Simulation summary

HSE06+D3 gives A15 V3Sn (Pm-3n) a computed band-gap energy of 0.15 eV. In experiments on it, the band gap is 0 eV (a metal, no gap).
MS2 predicts that farringtonite magnesium phosphate (P21/c) has a formation energy from the elements of -2.71 eV per atom. As measured, it has a formation enthalpy of -3780.7 kJ/mol (298 K).